Calculated properties

Compound, Space group, Case, Theory, Remark, Result, experiment
hexagonal perovskite Ba5Ta4O15, -, "Si-for-O substitution (site 3 of 3), 1 out of 15", HSE06, "doubtful: the moment doesn't fit the electron count, so bands are partly filled on this k-mesh", calculated max. energy gap near EF 1.121 eV; calculated highest occupied to lowest unoccupied eigenvalue gap 0.000 eV; total spin moment ms of the cell 1 μB; largest single-site spin moment (m_max) 0.255 μB, "undoped Ba5Ta4O15 (P-3m1): band gap 3.98 eV (powder, UV-vis diffuse reflectance)"
tetragonal YIr2P2, P4/nmm, -, LDA, doubtful: it includes the strain energy of another functional's geometry, E_form -1.07 eV atom⁻¹, -
pyrochlore La2Ir2O7, -, "F-for-O substitution (next to 4 La), 1 out of 28", SevenNet-l3i5 (machine-learned potential), -, ΔE_sub -0.66 eV, -
K2NaLiPbO4, Cm, -, vdW-DF-cx, -, electron effective mass m* 0.40 m_0, -